InBBi₂ in R3m, no. 160 by PBE => electronic density of states near the Fermi level (within about 0.2 eV) 0.541 states/eV per atom, Fermi velocity averaged over the Fermi surface 6.218 10⁵ m/s
HfWS₈ in P422, no. 89 by PBE => ρ 5.321 g/cm3, average distance from each atom to its closest neighbor 2.275 Å, a-axis lattice constant 5.547 Å, unit cell dimension c 6.276 Å, avg. NN distance at the S site (5 neighbors) 2.628 Å
Bi₂SbTe₃ in P3m1, no. 156 by PBE+D3(BJ) => a-axis lattice constant 4.373 Å, unit cell dimension c 23.61 Å, ρ 7.837 g/cm3, average distance from each atom to its closest neighbor 3.071 Å
marcasite FeS2 in Pnnm, +2% biaxial strain in the (001) plane, other dimensions held by HSE06 => theoretical energy gap 1.99 eV
NaPbMnF₆ in P321, no. 150 by PBE+U => highest spin magnetic moment among all atomic sites 3.850 μB
SrSnTi₂O₆ in P4/mmm, no. 123 by SevenNet-l3i5 (machine-learned potential) => atomic volume 12.3 Å3/atom
CuCo5O8 in R-3m by PBE+U => E_f -1.29 eV atom⁻¹
HfVS₄, 2D form, uniaxial strain of +1.6% in the sheet plane, transverse to the shortest primitive vector by MACE-MPA-0 (machine-learned potential) => strain energy 1.767 meV per atom, uniaxial membrane stress (negative in compression) 1.008 N/m
CdVN₂ in R3̄m, no. 166 by r2SCAN => net spin moment 0.25 μB/atom
Li4Fe3NiO8 in R-3m, -1.2% biaxial strain in the (0001) plane by PBEsol => a-axis lattice constant 5.570 Å, unit cell dimension c 14.19 Å, ρ 4.990 g/cm3, average distance from each atom to its closest neighbor 1.954 Å, shortest Ni–neighbor distance in the first coordination shell 1.971 Å, longest Ni–neighbour distance in the first coordination sphere 1.971 Å
InB₃As₄ in P4̄3m, no. 215 by PBE+D3 (remark: without LO-TO splitting) => highest phonon wavenumber at q = 0 (without LO–TO splitting) 585 1/cm
In₃Ga₂As₅ in R3m, no. 160, (112̄0)-plane biaxial strain: -0.8% by PET-OMat-S (machine-learned potential) => atomic volume 27.1 Å3/atom
Ni₄SiGe₃ in Pm, no. 6, (100)-plane biaxial strain: +3% by PET-OMat-S (machine-learned potential) => atomic volume 13.5 Å3/atom
Sn₄S₂SeTe in I4̄m2, no. 119 by PBE => E_f -0.34 eV atom⁻¹
Cu₂InAlO₄ in P2/m, no. 10, (001)-plane biaxial strain: -1.6% by PBE => a-axis lattice constant 5.387 Å, b-axis length 3.054 Å, unit cell dimension c 6.070 Å, ρ 5.806 g/cm3, average distance from each atom to its closest neighbor 1.909 Å, shortest O–neighbor distance in the first coordination shell 1.858 Å
AuAlH₄ in Cmmm, no. 65 by r2SCAN => electronic density of states near the Fermi level (within about 0.2 eV) 0.010 states/eV per atom
SbAl₃P₃As in Pmm2, no. 25 by GFN1-xTB (tight binding) => frequency of the lowest Γ-point optical mode (negative values denote imaginary frequencies) -77.30 1/cm
Pb₂GeSi₅ in Cm, no. 8 by PBEsol => avg. NN distance at the Pb site (4 neighbors) 2.671 Å
AlSb in F-43m, +0.8% biaxial strain in the (001) plane by MACE-MPA-0 (machine-learned potential) => atomic volume 30.1 Å3/atom [experimental value: unstrained AlSb (F-43m): volume 28.86 Å³/atom (diffraction)]
Mg2ZnO3 in P-3m1, -1% uniaxial strain along [0001] by HSE06@PBE => theoretical lowest direct bandgap 5.167 eV
In₃AlP₄ in P4̄3m, no. 215, (001)-plane biaxial strain: +2.4% by PBE => theoretical energy gap 0.94 eV [experimental value: In3AlP4 (alloy, P63mc): band gap 2.05 eV (nanostructure, 300 K, cathodoluminescence)]
RuRh3Co2 in C2/m by PBEsol => atomic volume 12.5 Å3/atom
In₂PAs in P3m1, no. 156 by PBEsol => bulk modulus B 60 GPa
Co₃Fe₂VO₈ in R3̄m, no. 166 by PBE+U => atomic volume 10.8 Å3/atom